Simulation summary

[DFT-HSE06] MgAgTlF6 [#102]: computed bandgap energy = 2.19 eV
[DFT-r2SCAN] YPdAgIn [F-43m]: 4d orbital population per Y atom (occupied states) = 2.1, DOS-weighted average of E − EF over occupied Y 4d states = -2.51 eV, 4d orbital population per Pd atom (occupied states) = 9.3, DOS-weighted average of E − EF over occupied Pd 4d states = -2.97 eV, 4d orbital population per Ag atom (occupied states) = 9.7, DOS-weighted average of E − EF over occupied Ag 4d states = -5.38 eV
[r²SCAN+rVV10] AgLa3N [#62]: formation energy = -0.77 eV atom⁻¹
[DFT-r2SCAN] Sn6MgLa [#123]: bulk modulus = 56 GPa
[DFT-r2SCAN] AlBa2Ge3 [#25]: L* (CIELAB colour) = 70, CIE a* = -5, CIELAB b* (+ yellow, − blue) = 0.00, metric chroma C*ab = 5
[r²SCAN+U] WBa2F8 [#12]: ρ_calc = 5.02 g/cm3
[DFT-r2SCAN] CoMo [#166]: average volume per atom = 13.0 Å³/atom
[DFT-HSE06] 3R-molybdenum sulfide selenide: computed bandgap energy = 1.37 eV [experimental value: MoSeS (P3m1): optical gap = 1.78 eV (film, 1 layer, 0 K, photoluminescence of the neutral exciton)]
[r²SCAN+rVV10] GaCsSb2 [#15]: CBM effective mass = 0.43 m_e
[DFT-HSE06] RbNbBr3Cl3 [R3m]: computed min. direct gap = 2.44 eV, bandgap calculated with spin–orbit coupling (SOC) = 2.29 eV, computed minimum vertical band gap in the presence of SOC = 2.29 eV
[r²SCAN+rVV10 shifted to the HSE06 gap] Mg2TeS [#122]: zero-frequency electronic refractive index = 2.17, ε∞ = 4.72, index of refraction n for 589 nm light = 2.28, zero-frequency electronic birefringence Δn(0) = 0.006, birefringence at a wavelength of 589 nm = 0.005, Abbe no. = 15
[DFT-HSE06] Pb2VO9P2 [#14]: computed min. direct gap = 3.90 eV, bandgap calculated with spin–orbit coupling (SOC) = 3.88 eV